At the BLYP level, Hg2MgTe3 in Cmc2_1, #36 shows a volume per atom of 38.7 Å³ per atom.
According to LDA, Ge in P43212 has a volume per atom of 20.0 Å³ per atom. In experiments on it, the volume is 20.45 Å³/atom (diffraction).